Ag2MnFeF7 (space group Imma, #74) by PBE+U => a-axis lattice constant 7.613 Å, unit-cell parameter b 10.77 Å, unit-cell edge length c 7.862 Å [measured: a = 7.49, b = 10.612, c = 7.731 Å (powder, on the paper's own axes)]
TaNbN (space group Cm), -1.6% biaxial strain in the (001) plane by PBEsol => a-axis lattice constant 5.177 Å, unit-cell parameter b 8.968 Å, unit-cell edge length c 5.004 Å, D_calc 12.34 g/cm3, ⟨d_NN⟩ 2.128 Å, minimum first-shell distance around Ta 2.120 Å
MgZn4O5 (space group R3m, #160), 10 GPa by PBEsol => a-axis lattice constant 3.163 Å, unit-cell edge length c 38.56 Å, D_calc 5.456 g/cm3, ⟨d_NN⟩ 1.931 Å, minimum first-shell distance around Mg 1.921 Å, distance from Mg to its farthest first-shell neighbor 1.930 Å
C15 MgCu2, 20 GPa by PBEsol => a-axis lattice constant 6.627 Å, D_calc 6.910 g/cm3, ⟨d_NN⟩ 2.478 Å, minimum first-shell distance around Cu 2.343 Å, distance from Cu to its farthest first-shell neighbor 2.343 Å, volume change -12.98 % [measured: MgCu2 (C15 (MgCu2 type), Fd-3m) at ambient pressure: a = 7.03 Å; MgCu2 (Fd-3m) at ambient pressure: density 5.76 g/cm³ (single crystal, 298 K)]
Ba2OS (space group R-3m, #166), biaxially strained by +2% in the (0001) plane by PBEsol => a-axis lattice constant 4.232 Å, unit-cell edge length c 20.25 Å, D_calc 5.117 g/cm3, ⟨d_NN⟩ 2.911 Å, minimum first-shell distance around Ba 2.846 Å, distance from Ba to its farthest first-shell neighbor 3.105 Å
ReSSe (space group P-1, #2), biaxially strained by +2% in the (001) plane by PBE+D3(BJ) => a-axis lattice constant 6.592 Å, unit-cell parameter b 6.695 Å, unit-cell edge length c 6.847 Å, D_calc 8.506 g/cm3, ⟨d_NN⟩ 2.422 Å, minimum first-shell distance around Se 2.472 Å
InGaSb2 (space group P3m1, #156), 1 GPa by PBE => a-axis lattice constant 4.494 Å, unit-cell edge length c 7.424 Å, D_calc 5.474 g/cm3, ⟨d_NN⟩ 2.723 Å, minimum first-shell distance around In 2.802 Å, distance from In to its farthest first-shell neighbor 2.849 Å
KCr3O8 (space group C2/m, #12), under uniaxial strain of +2% in the [001] direction by PBEsol => a-axis lattice constant 8.594 Å, unit-cell parameter b 5.402 Å, unit-cell edge length c 7.771 Å, D_calc 2.982 g/cm3, ⟨d_NN⟩ 1.765 Å, minimum first-shell distance around Cr 1.608 Å [measured: KCr3O8 (C2/m): a = 8.572, b = 5.463, c = 7.623 Å (X-ray powder diffraction, on the paper's own axes)]